SmTiGe (I4/mmm): calculated and measured properties

### Lattice constant c
| source | value | notes |
|---|---|---|
| GGA-PBEsol | 15.92 Å | calculated |
| lab | 15.502 Å | diffraction |

### Lattice constant a
| source | value | notes |
|---|---|---|
| GGA-PBEsol | 4.015 Å | calculated |
| lab | 4.079 Å | diffraction |

### Volume
| source | value | notes |
|---|---|---|
| r²SCAN | 22.06 Å³/atom | calculated |
| PET-OMat-S (machine-learned potential) | 22.05 Å³/atom | calculated |
| GGA-PBEsol | 21.38 Å³/atom | calculated |
| lab | 21.49 Å³/atom | diffraction |